## GaAlP2 [Pmc21]
MACE-MPA-0 (machine-learned potential) results
V/N: 20.9 Å³ per atom

## Al2PAs [R3m]
PET-OMAD-S+D3(BJ) (machine-learned potential) results
V/N: 21.1 Å³ per atom

## CaCl2-type VO2 [Pnnm]
DFT-PBE results
V/N: 10.0 Å³ per atom
measured: VO2 (P21/c): volume = 9.79 Å³/atom (diffraction)

## Ba2HfZrO6 [P4/mmm]
PBE+D3(BJ)-ATM results
V/N: 14.8 Å³ per atom

## orthorhombic ordered Ge0.125Si0.875 [Amm2], at 1.5 GPa
DFT (LDA) results
V/N: 19.5 Å³ per atom

## cubic ZrGe [Fm-3m]
DFT-PBEsol results
remark: doubtful
V/N: 19.8 Å³ per atom

## orthorhombic ordered Na0.5Li0.5Ge [Imm2]
PET-MAD-S 1.6 (machine-learned potential) results
V/N: 27.0 Å³ per atom

## monoclinic BaNi2GeAs [C2/m], +2% uniaxial strain along [010]
DFT-PBEsol results
V/N: 19.7 Å³ per atom

## orthorhombic LaCo5P3 [Cmcm]
DFT-PBE results
V/N: 13.2 Å³ per atom

## PbZnSe2 [R-3m]
DFT-PBEsol results
V/N: 22.9 Å³ per atom

## SnSi5C6 [Cm]
DFT-PBEsol results
V/N: 11.2 Å³ per atom

## rhombohedral ordered Mg0.5Zn0.5O [R3m], -1.6% biaxial strain in the (0001) plane
PET-MAD-S 1.6 (machine-learned potential) results
V/N: 11.6 Å³ per atom

## trigonal MgCoO2 [P3m1]
DFT-PBEsol results
remark: not the ground state
V/N: 11.5 Å³ per atom

## tetragonal W2TeO9 [P4/mmm]
LAK results
V/N: 13.7 Å³ per atom

## Li13Ge5 [P-3m1]
PET-OMAD-S (machine-learned potential) results
V/N: 14.6 Å³ per atom

## orthorhombic SrScCuS3 [Cmcm]
MACE-MPA-0 (machine-learned potential) results
V/N: 20.2 Å³ per atom